{"compound": "Dy₃FeGaSe₇", "space_group": "#173", "method": "GGA-PBE", "V/N [A^3/atom]": 23.5, "experiment": "volume = 23.07 Å³/atom (293 K, diffraction)"}
{"compound": "YVO₃", "space_group": "#74", "system": "-2% uniaxial deformation along [010]", "method": "GGA-PBEsol", "V/N [A^3/atom]": 10.9, "experiment": "unstrained YVO3 (Pnma): volume = 11.14 Å³/atom (diffraction)"}
{"compound": "ordered HfSn₀.₅Si₀.₅O₄", "space_group": "#119", "system": "ε_biax = +1.5% in the (001) plane", "method": "PET-OMAD-S (machine-learned potential)", "V/N [A^3/atom]": 12.1}
{"compound": "CuPt-ordered InGaAs2", "space_group": "R3m", "method": "GGA-PBEsol", "V/N [A^3/atom]": 25.5}
{"compound": "Heusler Ni₂MnSn", "method": "r²SCAN", "V/N [A^3/atom]": 13.6, "experiment": "volume = 13.85 Å³/atom (diffraction)"}
{"compound": "ScGa2AlN4", "space_group": "P-42m", "system": "-1% biaxial strain in the (001) plane", "method": "GGA-PBEsol", "V/N [A^3/atom]": 11.7}
{"compound": "SnNbGe₂", "space_group": "#115", "method": "GGA-PBEsol", "V/N [A^3/atom]": 26.9}
{"compound": "MoB2", "space_group": "P63/mmc", "method": "r2SCAN+rVV10", "V/N [A^3/atom]": 9.1, "experiment": "MoB2 (P6/mmm): volume = 8.27 Å³/atom (diffraction)"}
{"compound": "WNbCN", "space_group": "Pmm2", "method": "GGA-PBEsol", "V/N [A^3/atom]": 10.5}
{"compound": "Mn₂ZnS₃", "space_group": "#71", "system": "+1.5% uniaxial deformation along [001]", "method": "GGA-PBEsol", "remark": "not the ground state", "V/N [A^3/atom]": 15.6}
{"compound": "AlSb", "space_group": "#194", "method": "r²SCAN", "V/N [A^3/atom]": 23.4, "experiment": "AlSb (F-43m): volume = 28.86 Å³/atom (diffraction)"}
{"compound": "ordered ZnS₀.₇₅Te₀.₂₅", "space_group": "#8", "system": "at a pressure of 4 GPa", "method": "GGA-PBE", "V/N [A^3/atom]": 21.1}